TaW3Se8 (Imm2) / r2SCAN+D3(BJ) / density of states within about 0.4 eV of the Fermi energy: 0.254 states/eV per atom
Zr2TaVGe2 (Immm, no. 71) / HSE06 hybrid DFT / θ_D^el: 402.8 K
CdTl4P4Se (R3m), +3.6% uniaxial strain along [1-100], other dimensions held / SevenNet-0+D3(BJ) (machine-learned potential) / energy difference ΔE with respect to the unstrained lattice: 7.464 meV per atom / applied uniaxial stress (σ > 0 for tension): 2.338 GPa
EuAu (Cmcm, no. 63) / optPBE-vdW / magnetization M: 3.57 Bohr magnetons per atom
C12H8O2S (C2/c, no. 15), at 1 GPa / HSE06+D3 / a: 9.754 Å / lattice parameter b: 13.57 Å / c: 6.775 Å / ρ: 1.601 g/cm^3 / average distance from each atom to its closest neighbor: 1.179 Å / shortest center-to-vertex distance in the O coordination polyhedron: 1.434 Å; vs experiment: C12H8O2S (C2/c): a = 10.043, b = 13.844, c = 7.024 Å (single crystal, 173 K, single-crystal X-ray diffraction, on the paper's own axes)
Ge3AsO4F3 (R3, no. 146) / r2SCAN meta-GGA / electron band mass: 1.46 m_e
Ba3La6CoCu2 (P-31m, no. 162), P-31m chemical order, 67% hetero-pairs / HSEsol / calculated energy gap: 0.00 eV
Ba3Zn2Sn4 (C2/m, no. 12), under biaxial strain of +1% in the (001) plane / r2SCAN meta-GGA / longest Sn–X distance (X = first-shell neighbor): 2.927 Å / out-of-plane strain normal to (001): -0.473 %
MgNiPtIn (P4/mmm, no. 123) / PBEsol+DMFT / largest long-lived d-shell local moment in the paramagnetic state: 0.073 μ_B / instantaneous d-shell moment (maximum over sites): 0.911 μ_B / quasiparticle mass enhancement 1/Z: 1.196
Pd7Ge (Fm-3m, no. 225), under biaxial strain of +2.4% in the (001) plane / GFN1-xTB (tight binding) / volume per atom: 15.4 Å^3/atom
Nb2TiVO8 (Cmmm, no. 65) / HISS (remark: doubtful) / calculated energy gap: 0.94 eV
AuNi2VS4 (P-42m, no. 111), in the AgNi2VS4 lattice / r2SCAN meta-GGA / average distance from each atom to its closest neighbor: 2.256 Å / average nearest-neighbor distance at the 4-coordinate Au site: 2.527 Å